Calculated properties

ZrSnPtS<sub>6</sub> [No. 156] | rev-vdW-DF2 | formation energy -0.89 eV per atom
P<sub>2</sub>Te<sub>2</sub>S [No. 166] | HLE17 | calculated smallest direct gap 0.838 eV
Zr<sub>2</sub>VCu<sub>3</sub> [No. 123] | r2SCAN (remark: doubtful: the cells may be in different spin or electronic states, so their differences needn't come from the stated change) | formation energy 0.05 eV per atom
ZnHgSSe [No. 156] | HSE06 | calculated band gap 1.23 eV
PtRhNiAl3 [P4mm] | HSE06 (remark: without LO-TO splitting) | highest zone-center phonon 381 cm⁻¹
ZrPtAl [P-62m] | PBEsol | density of states within about 0.2 eV of the Fermi level 0.443 states/eV per atom
ordered AlP<sub>0.8</sub>Sb<sub>0.2</sub> [No. 160], uniaxial strain ε = +1.5% along [0001] | WC | density of states within about 0.2 eV of the Fermi level 0.049 states/eV per atom
Ti2Fe2RhPtAl2 [P-4m2] | HSE06 | calculated band gap 0.00 eV
Ba<sub>2</sub>ZrS<sub>2</sub>Te<sub>2</sub> [No. 139] | PBEsol | volume 30.4 Å³ per atom
NaInSnF6 [P312] | r2SCAN | hole mass (harmonic mean over directions) 1.521 m_e
Mg<sub>4</sub>MnCd<sub>3</sub>S<sub>4</sub>Te<sub>4</sub> [No. 8], +4.5% axial strain along [010] at fixed cross-section | LAK | magnetic moment 0.31 μB per atom
Gd4BiSbN4 [P4/mmm] | PBEsol+SOC | density of states within about 0.2 eV of the Fermi level 0.574 states/eV per atom | largest spin moment on one atom 6.625 μB | largest orbital moment on one atom, in size 0.016 μB
Au [Fm-3m], -0.75% biaxial strain in the (111) plane | MVS | reflectance at 589 nm 93.05 % | refractive index at 589 nm 0.209 | extinction coefficient at 589 nm 3.249 | refractive index at 193 nm 1.356 | extinction coefficient at 193 nm 1.203; vs lab value: unstrained Au (Fm-3m): refractive index = 0.19 (at 950 nm, 298 K)
SrZrTeO6 [P312] | r2SCAN | bulk modulus 96 GPa
VMnIrRh [No. 47] | r2SCAN (remark: doubtful; without LO-TO splitting) | highest zone-center phonon 256 cm⁻¹
Ba<sub>3</sub>IrO<sub>5</sub> [No. 71] | PBEsol | lattice constant a 3.860 Å | lattice constant b 6.141 Å | lattice constant c 12.44 Å | density 7.706 g/cm³ | mean distance to the nearest neighbour 2.258 Å
MnRh<sub>5</sub>Au<sub>2</sub> [No. 139] | HSE06 (remark: not the ground state) | calculated band gap 0.00 eV
CaH<sub>2</sub> [No. 129] | CHGNet 0.3.0+D3(BJ) (machine-learned potential) | volume 11.6 Å³ per atom; vs lab value: CaH2 (Pnma): volume = 12.25 Å³/atom (150 K, diffraction)
Mo<sub>2</sub>WPt<sub>6</sub>Cu<sub>3</sub> [No. 65], +2% equibiaxial strain in (001) | EAM (force field) | volume 14.5 Å³ per atom
In<sub>2</sub>TiN<sub>3</sub> [No. 65] | WC | density of states within about 0.4 eV of the Fermi level 0.352 states/eV per atom
Cs2PtCl4IBr [I4mm, no. 107] | HSE06 (remark: doubtful: it includes the strain energy of another functional's geometry) | formation energy -1.28 eV per atom
wolframite InNbO<sub>4</sub>, uniaxial strain ε = +1.6% along [100] | r2SCAN | longest distance from In to its first shell of neighbours 2.255 Å | mean transverse strain -0.632 %
SnTi3C2Se2 [P3m1] | r2SCAN | formation energy -0.74 eV per atom
BaB2GeO6 [R-3] | SCAN+rVV10 | electron effective mass 1.12 electron masses
Ga<sub>3</sub>Al<sub>2</sub>N<sub>4</sub>P [No. 8] | PBEsol | hole mass (harmonic mean over directions) 0.380 m_e
COTe [No. 160] | LDA | elastic constant C13 3.30 GPa | elastic constant C33 60.62 GPa | elastic constant C44 4.50 GPa | Poisson's ratio (Hill average) 0.258
BiAsS<sub>4</sub> [No. 82] | SCAN+rVV10 (remark: doubtful: it relaxed to a cell whose proportions differ from the given one's by over 8%) | hole mass (harmonic mean over directions) 0.642 m_e
SrPtAl<sub>2</sub> [No. 11] | PET-OMat-S (machine-learned potential) | bulk modulus 63 GPa
C22I14 [C2/m] | r2SCAN+D3(BJ) | volume 24.3 Å³ per atom
Li<sub>7</sub>TaO<sub>6</sub> [No. 146], +0.5% equibiaxial strain in (10-10) | LDA | calculated band gap 4.42 eV
BiAlO<sub>3</sub> [No. 167] | MACE-MPA-0+D3(BJ) (machine-learned potential) | formation energy -2.32 eV per atom
Al<sub>3</sub>InS<sub>4</sub>F<sub>4</sub> [No. 156] | r2SCAN+rVV10 | electron effective mass 0.36 electron masses